First-principles data

Calculations on hexagonal LaRh₆P₄ (P-6, No. 174) with r²SCAN yield a V/N of 14.6 Å³ per atom.
Calculations on trigonal Li₂TiF₆ (lithium hexafluorotitanate) (P-31m, No. 162) with DD-r²SCANH yield a calculated E_gap of 9.91 eV.
With r²SCAN+rVV10, we obtain for orthorhombic Y₅IrPt₂Sb₂ (Cmcm, No. 63) a magnetic moment of 0.00 μB per atom.
Calculations on the tetragonal BaLa₃Sb₂ (001) surface (P4/nmm, No. 129) with GGA-PBE yield a surface energy per unit area of 0.22 J m⁻².
Calculations on Sn-doped Al₃₂Ga₁₆N₄₈ under −1% strain with VASP (PBEsol, Makov-Payne) yield a depth of the (+/−) charge transition level of 0.0641 eV and an optical ionisation energy (E_opt) of 1.35 eV.
With r²SCAN, we obtain for the chalcopyrite-type CuPN₂ (101) surface (remark: may be polar) a surface energy per unit area of 1.77 J m⁻².
Calculations on AlB2 (P6/mmm) with r²SCAN yield a magnetic moment of 0.00 μB per atom.
Calculations on HfO2: monoclinic HfO2 with 1 O and 1 H added, in charge state +1, structure a82e6a with our DFT code (PBEsol) yield a total energy change from the initial state of -0.38 eV.
Calculations on monoclinic Cs₃ScICl₅ (P2₁/m, No. 11) with r²SCAN+rVV10 yield an E_form of -2.33 eV per atom.
Calculations on NpPt2Si2 (P4/nmm) with r²SCAN yield a density of 12.94 g/cm3, an energy above the lowest-energy combination of other phases of -49 meV per atom, a cohesive energy of 6.03 eV per atom and a density of states at the Fermi level of 0.62 per eV per atom.
Calculations on the cubic Y₂HgS₄ (311) surface (Fd-3m, No. 227) with r²SCAN+rVV10 yield a surface energy per unit area of 0.77 J m⁻².
With RPBE, we obtain for the (111) surface of TiCuGa2 (P4/mmm) a RPBE adsorption energy of H of -0.27 eV.
With HSE, we obtain for ZrNF (R-3m) a calculated E_gap of 3.19 eV.
Calculations on hexagonal Mg₃BN₃ (magnesium boronitride) (P6₃/m, No. 176) with r²SCAN+rVV10 yield a V/N of 10.0 Å³ per atom. In the lab, Mg3BN3 (P63/mmc) shows a volume of 12.46 Å³/atom (diffraction).
Calculations on tetragonal Pr₂FeCoSi₆ (P4mm, No. 99) with r²SCAN yield an E_form of -0.52 eV per atom.
With HSE, we obtain for K2CuNbSe4 (Fddd) a calculated minimum vertical gap between the valence and conduction bands of 2.22 eV.